We ran optPBE-vdW on a neutral cadmium-on-lanthanum antisite in LaPdCd [P31m, #157] (27-atom cell, chemical potentials of the pure elements) (remark: doubtful: it includes the strain energy of another functional's geometry) and found that its formation energy is 1.42 eV.
When RuCo7Si8 [R3, #146] is calculated with AM05, the density of states within about 0.4 eV of the Fermi level is 0.552 states/eV per atom.
When Pt4Si [P4/nmm, #129] is calculated with DFT (PBEsol) (remark: doubtful), the density of states within about 0.2 eV of the Fermi level is 0.597 states/eV per atom.
When La3Pd2Pt2Ga4 [Immm, #71] is calculated with optB88-vdW, the density of states within about 0.4 eV of the Fermi level is 0.681 states/eV per atom.
When LaY2ScO6 (010) [Cm, #8] (3.7 Å thick film) is calculated with hybrid DFT (HSE06), the electron affinity is 1.24 eV.
When Ta substituting for Nb in TiNb2Sn [P42/mmc] (1 in 16) is calculated with DFT-LDA (remark: doubtful: it includes the strain energy of another functional's geometry), the substitution energy is 0.23 eV.
We ran DFT (PBEsol) on SrMnZrN3 [P21/m, #11] (remark: without LO-TO splitting) and found that its highest zone-center phonon is 685 cm⁻¹.
When a neutral sulfur-site vacancy in a sheet of ordered Hf0.5Zr0.5STe (36-atom cell, chemical potentials of the pure elements) is calculated with PET-OMat-S (machine-learned potential), the formation energy is 2.54 eV.
When Co substituting for W in BaWO4 [C2/c] (1 in 4) is calculated with mBEEF, the computed gap between filled and empty levels is 0.450 eV.
When ZrInTe [I4/mmm, #139] is calculated with GAM, the computed band gap is 0.00 eV.
We ran DFT (r2SCAN) on Nb3Rh2Cu2Al [Pmm2] and found that its volume is 15.1 Å³ per atom.
When B substituting for Zn in Mg5ZnO6 [R32] (1 in 4) is calculated with DFT (r2SCAN), the lattice constant a is 5.947 Å, the lattice constant c is 12.96 Å, the mean distance from the doped site to its 5 nearest neighbours is 1.842 Å and the change in volume per atom is -0.142 %.
We ran LAK on Sc3Ga [Pm-3m] and found that its formation energy is -0.29 eV per atom.
When iridium incorporated on the rhodium sublattice in SrRhPF [P4/nmm, #129] (1-in-8 replacement) is calculated with DFT (r2SCAN), the density of states within about 0.4 eV of the Fermi level is 0.431 states/eV per atom.
We ran SevenNet-0 (machine-learned potential) on Sr4HfTi3O11 [Pm, #6] and found that its volume is 13.5 Å³ per atom.
We ran DFT (PBEsol) on a (110) film of Sc2HfCu (about 9 Å thick (on the ordered crystal's own axes), with Ag for the outermost Cu) and found that its mean distance to the nearest neighbour is 2.805 Å, its height between the outermost atoms is 6.684 Å and its distance from a replaced site to the nearest atom of the rest of the film is 2.815 Å.
We ran r2SCAN-L on Ti3Ru [P4/mmm, #123] (remark: doubtful: it includes the strain energy of another functional's geometry) and found that its formation energy is -0.36 eV per atom.
When NbFeP [Pnma, #62] is calculated with PET-OMat-S (machine-learned potential), the volume is 12.9 Å³ per atom.
When a neutral titanium-on-magnesium antisite (site 2 of 2) in Mg7TiH16 [Fm-3m, #225] (24-atom supercell) is calculated with DFT (PBEsol), the density of states within about 0.4 eV of the Fermi level is 0.175 states/eV per atom, the net spin moment of the cell is 1.576 μB and the largest spin moment on one atom is 0.383 μB.
We ran MACE-MPA-0 (machine-learned potential) on AgGe2As3 (010) [Cc, #9] (6.1 Å thick film) and found that its surface energy is 0.42 J/m².
We ran optB88-vdW on the (100) surface of silver thioaluminate (AgAlS2) [Pna21, #33] (13.2 Å thick film) and found that its computed smallest direct gap is 1.842 eV. Experiment gives bulk AgAlS2 (I-42d) a band gap of 3.13 eV (single crystal, room-temperature gap).
When lithium incorporated on the silver sublattice in Nb6PtAg [Pm-3, #200] (1-in-4 replacement) is calculated with DFT (PBEsol), the substitution energy is 0.62 eV.
When a (001) film of NbRhPt3 (about 8 Å thick ({110} on the underlying tetragonal axes)) is calculated with HSEsol, the work function is 5.03 eV.
We ran DFT (r2SCAN) on ordered NiGe0.5Si0.5 [Pmc21, #26] and found that its density of states within about 0.2 eV of the Fermi level is 0.280 states/eV per atom.